Simulation summary

1. YFeC (yttrium iron carbide) (space group P4_2/mmc), Mn-on-Fe substitution, 1 in 8: r2SCAN+rVV10 (remark: doubtful: the cells may be in different spin or electronic states, so their differences needn't come from the stated change) average DOS within approximately ±0.4 eV of the Fermi level 0.507 states/eV per atom, spin polarization around the Fermi energy -39.44 %, total spin moment per cell 13.35 μ_B
2. Sc5BiTe4 (scandium bismuth telluride) (space group Immm), (010) face, 8.8 Å film: HSE (remark: doubtful: it includes the strain energy of another functional's geometry) γ_surf 0.36 J/m²
3. Ca2LaYAg2Te6 (space group C2/m): r2SCANh calculated energy band gap 1.68 eV
4. intermetallic LaTiIr2Ga (space group I-4m2): optB88-vdW average DOS within approximately ±0.2 eV of the Fermi level 0.847 states/eV per atom
5. InGa4Al3P8 (space group P-4m2), neutral In-on-Al antisite (site 2 of 2), 32-atom cell: r²SCAN average nearest-neighbor outward relaxation at the defect site 0.135 Å, maximum displacement of a host atom from its unrelaxed position 0.138 Å
6. Zr2Ta3C5 (zirconium tantalum carbide) (space group I4/mmm), neutral Ta vacancy defect (site 1 of 2), 50-atom cell, from the pure elements: GGA-PBEsol energy of formation 5.33 eV
7. intermetallic Ir2Pt (0001) surface (space group P-3m1), 6.7 Å film: HISS calculated energy band gap 0.00 eV
8. HfFe4Ge6 (hafnium iron germanide) (space group I-42m), (001) face, 8.6 Å film: GGA-PBEsol γ_surf 2.10 J/m²
9. intermetallic Ni4CuIn (space group F-43m), neutral N at an interstitial site, 24-atom cell: r²SCAN (remark: not the ground state; doubtful) maximum displacement of a host atom from its unrelaxed position 0.750 Å
10. intermetallic BaScSn (space group P4/nmm): MACE-MPA-0 (machine-learned potential) G_Hill 15.31 GPa, aggregate Young's modulus Y (VRH) 37.23 GPa, elastic modulus C11 46.26 GPa, elastic modulus C12 8.77 GPa, elastic modulus C13 15.56 GPa, elastic modulus C33 27.36 GPa
11. intermetallic Pt3Sn4 (001) surface (space group C2/m), 10.8 Å film: r²SCAN γ_surf 0.85 J/m²
12. IrGe (iridium germanide) (space group Pnma): GGA-PBEsol formation energy per atom -0.34 eV per atom; vs experimental value: formation enthalpy = -66.2 kJ/mol (by direct synthesis calorimetry)
13. A15 Nb3Au, As-on-Nb substitution, 1 in 24: HSE energy of substitution -0.48 eV
14. intermetallic La3Co3Bi (0001) surface (space group P6_3/m), 6.3 Å film: r²SCAN avg. NN distance r_NN 2.348 Å, slab thickness between the outermost nuclei 4.580 Å, shortest interatomic distance d_min 2.068 Å
15. intermetallic RhAl8 (001) surface (space group I4/mmm), 7.9 Å film: r2SCAN+SOC WF 4.43 eV
16. WMo3S2Se6 (space group Pm): M06-SX calculated largest E_g near the Fermi energy 1.531 eV, calculated energy gap between occupied and unoccupied states 1.531 eV